Computed values

SevenNet-0 (machine-learned potential) gives cubic NaTaO₃ (+3% biaxial strain parallel to (001), zero out-of-plane strain) (remark: without LO-TO splitting) a top zone-centre optical mode of 513 cm-1.

PBE predicts that GeSn₂N₄ (space group I4̄2d) (remark: without LO-TO splitting) has a top zone-centre optical mode of 744 cm-1.

MACE-MPA-0 (machine-learned potential) predicts that MgCdAl4O8 (space group F-43m) (remark: without LO-TO splitting) has a top zone-centre optical mode of 791 cm-1.

PET-MAD-S 1.6 (machine-learned potential) predicts that Cd₆S₂SeTe₃ (space group Cm) (remark: without LO-TO splitting) has a top zone-centre optical mode of 264 cm-1.

EAM (force field) predicts that Ta3W5 (space group Pmmm) (remark: without LO-TO splitting) has a top zone-centre optical mode of 211 cm-1.

r2SCAN gives LaYAl₂O₆ (space group P4/mmm) (remark: without LO-TO splitting) a top zone-centre optical mode of 786 cm-1.

PBEsol predicts that ordered Ba₀.₅Ca₀.₅Mg₂As₂ (space group P2/m) (remark: without LO-TO splitting) has a top zone-centre optical mode of 304 cm-1.

EAM (force field) predicts that Al₂NiAg (space group R3m) (remark: doubtful: it relaxed to a cell whose proportions differ from the given one's by over 8%; without LO-TO splitting) has a top zone-centre optical mode of 287 cm-1.

PBE+D3(BJ) predicts that Se (space group P3121) (+1% uniaxial strain along [0001]) (remark: without LO-TO splitting) has a top zone-centre optical mode of 200 cm-1. In the lab, unstrained Se (trigonal, P3121) shows a highest zone-centre phonon of 233 cm⁻¹ (vibrational spectroscopy).

GFN1-xTB (tight binding) predicts that hcp Ti (under biaxial strain of +2.4% in the (0001) plane) (remark: without LO-TO splitting) has a top zone-centre optical mode of 305 cm-1.

PBE predicts that InGaO₃ (space group R32) (under biaxial strain of -0.75% in the (101̄0) plane) (remark: without LO-TO splitting) has a top zone-centre optical mode of 606 cm-1.

LDA predicts that CdCl2-type NiI₂ (remark: not the ground state; without LO-TO splitting) has a top zone-centre optical mode of 173 cm-1.

Stillinger-Weber (force field) gives a sheet of MoTe2 (remark: without LO-TO splitting) a top zone-centre optical mode of 331 cm-1.

SevenNet-l3i5 (machine-learned potential) gives LiAgGa2 (space group Fm-3m) (on the lattice of LiPdGa2) (remark: without LO-TO splitting) a top zone-centre optical mode of 332 cm-1.

PBEsol gives Th₅Sn₃ (space group P6₃/mcm) (remark: without LO-TO splitting) a top zone-centre optical mode of 157 cm-1.

PBEsol gives a freestanding sheet of SnSSe (biaxial in-plane strain ε = +2.4%) (remark: without LO-TO splitting) a top zone-centre optical mode of 310 cm-1.

PET-OMAD-S (machine-learned potential) predicts that Ti₂NbCN₂ (space group Imm2) (remark: without LO-TO splitting) has a top zone-centre optical mode of 683 cm-1.

revPBE+D3(BJ) predicts that ordered In₀.₅Al₀.₅P₀.₅Sb₀.₅ (space group Pmm2) (+2% biaxial strain parallel to (001), zero out-of-plane strain) (remark: without LO-TO splitting) has a top zone-centre optical mode of 357 cm-1.

rigid-ion Morse (force field) gives ordered MgSn₀.₅Ge₀.₅O₃ (space group R3) (remark: without LO-TO splitting) a top zone-centre optical mode of 847 cm-1.

PBEsol predicts that Cu₄NH (space group P4̄3m) (under biaxial strain of -2.4% in the (001) plane) (remark: without LO-TO splitting) has a top zone-centre optical mode of 1399 cm-1.

PET-OMat-S (machine-learned potential) predicts that AgFeOSe (space group R3m) (remark: without LO-TO splitting) has a top zone-centre optical mode of 281 cm-1.

PET-OMat-S (machine-learned potential) predicts that CuAu-ordered GaSb₀.₅As₀.₅ (remark: without LO-TO splitting) has a top zone-centre optical mode of 231 cm-1.

PBEsol gives BaSr₂O₃ (space group P3̄m1) (-2% uniaxial deformation along [0001]) (remark: without LO-TO splitting) a top zone-centre optical mode of 423 cm-1.

PBEsol gives PtAl₂ (space group P3̄m1) (remark: without LO-TO splitting) a top zone-centre optical mode of 386 cm-1.